Simulation summary

Calculations on Zr3GeO8 in I-42m with harmonic phonons in HSE06 (as a correction to r2SCAN's) yield a root-mean-square displacement of Zr along one axis at 298 K by HSE06 of 0.061 Å and a mean frequency of Zr's vibrations by HSE06 of 225 cm⁻¹. With r2SCAN, we obtain for scheelite-type LuO4V in I4_1/a a calculated band gap of 2.94 eV. Experimentally, LuO4V (I41/amd) has a band gap of 3.87 eV (luminescence excitation spectra). With r2SCAN, we obtain for V2RuN in P63/mmc a phonon-limited resistivity at 300 K along the best direction in r2SCAN, with any correction for spin-orbit coupling of 27.05 μΩ cm. Calculations on CuNaSe2 in Pnnm with HSE06 yield a calculated least direct gap of 1.47 eV. With r2SCAN, we obtain for IrAsS in Pca21 a bulk modulus of 182 GPa. With r2SCAN, we obtain for Ga2La4Sn5 in P2/m a volume of 28.6 Å³ per atom. With r2SCAN, we obtain for B2 RuAl in Pm-3m a formation energy of -0.71 eV per atom. Measurements on RuAl (Pm-3m) find a formation enthalpy of -120 kJ/mol. With Meep, on r2SCAN with the gap of HSE06, we obtain for Bi16O25 in I-42m a wire-grid extinction ratio at 365 nm of 3.8 dB and a wire-grid transmittance at 365 nm of 89 %. With r2SCAN+DMFT at 600 K with a fixed double counting, we obtain for CoFe7 in Im-3m a daylight transmittance of a metal's 10 nm film by DMFT of 17 %, a paramagnet's gap in DMFT's optics of 0.0 eV, a weight of the conductivity under 0.5 eV by DMFT, as a share of the bands' of 62 %, an absorption coefficient at 5000 nm by DMFT of 39.8 per μm, a reflectance at 5000 nm by DMFT of 89 % and a solar absorptance of a flat surface by DMFT of 28.2 %. Calculations on CuLa3Se7Sn in P6_3 with r2SCAN+rVV10 yield a density of 6.09 g/cm³, an energy above competing phases of -26 meV/atom and a cohesive energy of 4.92 eV/atom. When it is measured, the density is 6.1208 g/cm³ (hexagonal, calculated from X-ray cell). Calculations on half-Heusler LiMgSb in F-43m with evGW0 from r2SCAN yield a least direct gap by evGW0 of 2.98 eV. With r2SCAN, we obtain for AcAsO in P222_1 a shear modulus of 28 GPa and a Young's modulus of 73 GPa. Calculations on In7Y in Fm-3m with r2SCAN yield a magnetic moment of 0.00 μB per atom. With r2SCAN, we obtain for FeSb2Ti5 in I4/mcm a density of 6.43 g/cm³, an energy above competing phases of 31 meV/atom, a cohesive energy of 4.59 eV/atom and a states at Fermi level of 0.92 per eV per atom. Calculations on Al2Lu3Ni6 in Im-3m with r2SCAN yield a magnetic moment of 0.00 μB per atom. With r2SCAN, from the optical spectrum, we obtain for AlSb2Ti5 in I4/mcm a plasma energy of the free electrons of 2.44 eV. Calculations on AgO8Se2Zn in C2/m with r2SCAN yield a largest atomic moment of 0.47 μB, a magnetisation of 0.00 T and a lead of parallel spins over the best other order of -9 meV per magnetic atom. With r2SCAN+rVV10, we obtain for BaPbCl2F2 in P4mm a magnetic moment of 0.00 μB per atom. With r2SCAN, we obtain for Ba2GaGe in Amm2 a formation energy of -0.61 eV per atom. With r2SCAN, we obtain for Ni3Sn in Pmmn a shear modulus of 67 GPa and a Young's modulus of 179 GPa. With r2SCAN, quasi-harmonic to first order, we obtain for LiLuF4 in I41/a a mean linear thermal expansion at 300 K by r2SCAN of 12.2 10⁻⁶/K, a mean linear thermal expansion from 300 to 1000 K by r2SCAN of 14.5 10⁻⁶/K, a mean Grüneisen parameter at 300 K by r2SCAN of 1.07, a thermal pressure coefficient at 300 K by r2SCAN of 3.22 MPa/K, a thermal expansion along a at 300 K by r2SCAN of 12.9 10⁻⁶/K and a thermal expansion along b at 300 K by r2SCAN of 12.9 10⁻⁶/K. When it is measured, the linear thermal expansion coefficient is 13.6 10⁻⁶/K (along a, 300 K) and the linear thermal expansion coefficient is 13.6 10⁻⁶/K (in the basal plane). Calculations on BiO3Y in R3c with r2SCANh yield a magnetic moment of 0.00 μB per atom. Calculations on scheelite O4SrW in I4_1/a with r2SCAN for the defects, against the other code's G0W0 band edges yield a p-type doping limit above G0W0's valence-band top of 1.82 eV and a n-type doping limit below G0W0's conduction-band bottom of 1.00 eV. Calculations on wolframite-type ScNbO4 in P2/c with r2SCAN yield a lattice thermal conductivity along a at 300 K by the Boltzmann equation in r2SCAN of 8.79 W/(m K), a lattice thermal conductivity along b at 300 K by the Boltzmann equation in r2SCAN of 5.70 W/(m K), a lattice thermal conductivity along c at 300 K by the Boltzmann equation in r2SCAN of 10.47 W/(m K), a free path beyond which half of the heat is carried at 300 K by the Boltzmann equation in r2SCAN of 22.7 nm, a mean lattice thermal conductivity with one isotope of each element at 300 K by the Boltzmann equation in r2SCAN of 8.33 W/(m K) and a share of the heat-carrying phonons' scattering that is by four-phonon collisions at 300 K by the Boltzmann equation in r2SCAN of 3.9 %.